| Crystal | Space group | Functional | Average volume per atom [A^3/atom] | measured |
|---|---|---|---|---|
| alpha-cristobalite aluminium phosphate | - | DFT (r2SCAN) | 15 | AlPO4 (P3221): volume = 12.88 Å³/atom (298 K, diffraction) |
| PtSbS | No. 198 | DFT-PBE | 21 | - |
| Mn3Li2Sb2O12 | No. 148 | DFT (r2SCAN) | 12 | - |
| YCrO4 (yttrium chromate(V)) | No. 141 | DFT-PBEsol | 13 | volume = 13.17 Å³/atom (diffraction) |
| rhenium platinum boride (Re3PtB5) | No. 156 | DFT-PBE | 10 | - |
| potassium thallium mercury iodide (KTl2HgI5) | No. 36 | r²SCAN+rVV10 | 42 | - |
| zirconium nickel silicide (Zr2Ni3Si4) | No. 64 | DFT (r2SCAN) | 14 | - |
| calcium yttrium sulfide (CaY2S4) | No. 122 | DFT (r2SCAN) | 21 | - |
| CaBeH4 | I41/a | PBE0 | 9 | - |
| Mg2H13B3 | No. 9 | DFT (r2SCAN) | 11 | - |
| beryllium zirconium nitride (BeZrN2) | No. 122 | DFT (r2SCAN) | 11 | - |
| Zr5TiO2 | C2 | DFT (r2SCAN) | 17 | - |
| ThBiRaCsO6 | No. 129 | DFT (r2SCAN) | 17 | - |
| MgF2 (magnesium fluoride) | No. 131 | DFT-PBE | 39 | MgF2 (P42/mnm): volume = 10.73 Å³/atom (diffraction) |
| uranium iridium silicide (UIrSi3) | No. 107 | DFT-PBE | 17 | - |
| HfMoTe2S2 | P3m1 | DFT (r2SCAN) | 26 | - |
| rubidium bismuth iron oxide (RbBiFe2O5) | No. 13 | r²SCAN+rVV10 | 15 | - |
| Mg2HgF6 | R3 | hybrid DFT (HSE06) | 14 | - |
| RuP4H4 | No. 20 | DFT (r2SCAN) | 12 | - |
| WTeBr4 | No. 79 | r²SCAN+rVV10 | 33 | - |
| Mg2Bi2Si2O9 | No. 55 | DFT (r2SCAN) | 13 | - |
| Na3Ni4O8 | C2/m | r²SCAN+U | 10 | - |
| niobium technetium germanide (NbTc2Ge) | No. 225 | DFT (r2SCAN) | 15 | - |
| K3La3Te2S4 | R-3m | DFT (r2SCAN) | 32 | - |
| nickel ruthenium selenide (Ni2RuSe6) | No. 14 | DFT (r2SCAN) | 19 | - |
| ScTa3BeC4 | P3m1 | DFT (r2SCAN) | 11 | - |
| HfSrTeO6 | No. 149 | hybrid DFT (HSE06) | 15 | - |
| KSbBF7 | No. 173 | DFT-PBE | 19 | - |
| FeB2O4 | Pc | r²SCAN+U | 9 | - |
| FeAu3Al6 intermetallic | No. 156 | DFT (r2SCAN) | 16 | - |
| titanium tungsten carbide (TiW4C5) | No. 166 | DFT-PBE | 10 | - |
| sodium nickel gallium oxide (NaNi3GaO5) | No. 11 | DFT (r2SCAN) | 10 | - |